Computed values

* SnReSe2Te2 (Pm): r2SCAN+rVV10 average volume per atom 26 Å^3/atom
* W2S3Te (Imm2), -1.2% biaxial strain in the (010) plane: MACE-MPA-0+D3(BJ) (machine-learned potential) average volume per atom 19 Å^3/atom
* boron oxide (R-3c): rev-vdW-DF2 average volume per atom 10 Å^3/atom; vs expt.: B2O3 (P3121): volume 9.05 Å³/atom (diffraction)
* yttrium orthoaluminate (R-3c), input structure in space group R3c: DFT-PBEsol average volume per atom 10 Å^3/atom; vs expt.: YAlO3 (P63/mmc): volume 12.34 Å³/atom (diffraction)
* In2AlSb3 (P3m1): PBE+D3(BJ) average volume per atom 33 Å^3/atom
* Ni2Al5 (R-3m), +1.6% biaxial strain in the (0001) plane: PET-OMat-S (machine-learned potential) average volume per atom 15 Å^3/atom
* RbLi4La (P6/mmm): DFT (LDA) average volume per atom 33 Å^3/atom
* Ag3In4 (I4/mmm), +1.5% uniaxial deformation along [001]: MACE-MPA-0 (machine-learned potential) average volume per atom 23 Å^3/atom
* Au2PbS3 (Cc), +1% uniaxial deformation along [010]: PET-OMat-S (machine-learned potential) (remark: doubtful) average volume per atom 35 Å^3/atom
* Au2In6Pb (P-3m1): DFT-PBEsol average volume per atom 26 Å^3/atom
* SnSSe (P2/m): PBE+D3 average volume per atom 25 Å^3/atom
* ScAl3O6 (Cm), +2.4% biaxial strain in the (100) plane: WC average volume per atom 10 Å^3/atom